DFT results

| compound | space group | system | functional | remark | result | measured |
|---|---|---|---|---|---|---|
| Fe2Co3PtNi2 | Pmmm | -1% biaxial strain in the (001) plane | EAM (force field) | - | cell volume per atom 11.4 A^3/atom | - |
| HfNbO4 | Pmmn, orthorhombic | - | GGA-PBE | doubtful | density of states N(E) averaged over approximately E_F ± 0.4 eV 0.514 states/eV per atom | - |
| MnSe | R-3m | - | GGA-PBEsol | - | maximum local spin moment 4.082 Bohr magnetons | - |
| wurtzite gallium(III) antimonide | - | - | SevenNet-l3i5+D3(BJ) (machine-learned potential) | - | cell volume per atom 28.0 A^3/atom | - |
| ordered CsPbBr1.5I1.5 | Pmm2, orthorhombic | - | PET-MAD-S 1.6 (machine-learned potential) | without LO-TO splitting | top zone-centre optical mode 148 cm⁻¹ | - |
| PtAuCuAl | Pmmm, orthorhombic | at a pressure of 9 GPa | GGA-PBE | - | density of states N(E) averaged over approximately E_F ± 0.2 eV 0.347 states/eV per atom | - |
| Tl2CoFeF7 | Imma, orthorhombic | - | PBE+U | - | cell parameter a 7.794 Å; lattice parameter b 10.82 Å; c-axis length 8.433 Å | - |
| Mn2PtNi | Pmmm, orthorhombic | (001) plane strained biaxially by +0.5% | LDA | doubtful; without LO-TO splitting | top zone-centre optical mode 295 cm⁻¹ | - |
| Mo2S3Se | P-3m1 | - | r2SCAN+D3(BJ) | - | computed band-gap energy 0.43 eV | Mo2S3Se (alloy, P63/mmc): optical gap 1.79 eV (1 layer, photoluminescence) |
| BiScN2 | C2/m | - | GGA-PBE | - | mean distance between the bismuth site and the 6 closest atoms 2.537 Å | - |
| ordered Zr0.5Ti0.5SSe | P3m1, trigonal | (0001) plane strained biaxially by -3% | PBE+D3(BJ) | - | cell volume per atom 20.2 A^3/atom | - |
| CaPb3 | Pm-3m, cubic | - | AM05 | - | cell volume per atom 29.6 A^3/atom | volume 29.25 Å³/atom (diffraction) |